B3LYP gives brookite TiO2 [Pbca] a theoretical smallest direct gap of 4.144 eV. Measurements on it find a band gap of 3.2 eV (brookite).
GW (G0W0 from PBEsol) gives CaZn2P2 [P-3m1] a theoretical smallest direct gap of 1.757 eV.
PBE0@PBE predicts that a free-standing 2D crystal of PbI2 has a theoretical smallest direct gap of 4.297 eV.
DFT-r2SCAN predicts that PbZnSSe [P-6m2] has a theoretical smallest direct gap of 1.087 eV.
HSE06@PBE gives SnSiO4 [P2_1] (uniaxial strain ε = -0.75% along [001]) a theoretical smallest direct gap of 4.999 eV.
PBE+D3(BJ) predicts that SrCa2F6 [P-3m1] (-3.6% equibiaxial strain in (0001)) has a theoretical smallest direct gap of 7.559 eV.
DFT-PBE predicts that W2MoO9 [Cmmm] (+2% equibiaxial strain in (001)) has a theoretical smallest direct gap of 0.848 eV.
HSE06@PBE predicts that Cd2ZnTe3 [I-4m2] (at a pressure of 2 GPa) has a theoretical smallest direct gap of 1.776 eV.
DFT (LDA) predicts that Ge2SbScTe5 [P3m1] (+1.2% biaxial strain in the (0001) plane) has a theoretical smallest direct gap of 0.437 eV.
DFT-PBEsol gives WO3 [P1] a theoretical smallest direct gap of 2.847 eV. Measurements on WO3 (P21/c) find a smallest direct gap of 3.5 eV (direct optical gap, photoelectrochemical).
DFT-HSE06 predicts that Ge3Si3N8 [P-6] has a theoretical smallest direct gap of 4.864 eV.
PBE0@PBE predicts that BeZnSeTe [P3m1] (+1.5% biaxial strain in the (0001) plane, other dimensions held) has a theoretical smallest direct gap of 2.669 eV.
HSE06@PBE gives InTe [C2/m] (remark: doubtful: the step to a band edge, which was taken from another method's bands, may not hold here) a theoretical smallest direct gap of 0.624 eV. As measured, InTe (I4/mcm) has a band gap of 0.22 eV (polycrystal, optical absorption).
HSE06@PBE gives Ga3AlN4 [P3m1] (-1.2% biaxial strain in the (10-10) plane) a theoretical smallest direct gap of 3.767 eV. Measurements on Ga3AlN4 (alloy, P63mc) find a band gap of 3.95 eV (film, 106 nm, 300 K, spectroscopic ellipsometry).
PBE0@PBE predicts that Si3CO8 [C2] (+0.75% equibiaxial strain in (001)) has a theoretical smallest direct gap of 8.611 eV.
PBE+D4 gives 2H delafossite CuGaO2 a theoretical smallest direct gap of 1.586 eV. Experimentally, CuGaO2 (Pna21) has a band gap of 1.47 eV (powder, diffuse reflectance absorption edge).
DFT-PBEsol gives Sn2Ge3Se3Te2 [R3m] (uniaxial strain ε = -1.2% along [010]) a theoretical smallest direct gap of 0.217 eV.
GW (G0W0 from PBE) predicts that LuYO3 [P3m1] (remark: doubtful: the result may have an error that comes from the set-up or the analysis) has a theoretical smallest direct gap of 4.431 eV.
GW (G0W0 from PBE) gives Sn3S5Se [P3m1] a theoretical smallest direct gap of 1.909 eV.
DFT-PBEsol gives Ga2PAs [P3m1] (at a pressure of 3 GPa) a theoretical smallest direct gap of 0.928 eV. Measurements on GaP0.5As0.5 (alloy, F-43m) find a smallest direct gap of 2.04 eV (polycrystal, 1e+17 carriers per cm³, 300 K, electroreflectance).
DFT-PBE gives Na3WN3 [Cc] (+0.5% equibiaxial strain in (010)) a theoretical smallest direct gap of 1.774 eV.
HSE06@PBE gives InGaAl4P6 [C222] (uniaxial strain ε = +1.5% along [010]) a theoretical smallest direct gap of 2.228 eV.
PBE0 gives Au2ZnGeS4 [I-42m] (at a pressure of 6 GPa) a theoretical smallest direct gap of 1.516 eV.
HSE06@PBE predicts that BN [Fmm2] (+2.4% biaxial strain in the (010) plane, other dimensions held) has a theoretical smallest direct gap of 5.759 eV. Measurements on BN (hexagonal (h-BN), P63/mmc) find a smallest direct gap of 6.4 eV (film, 300 K, photocurrent spectroscopy).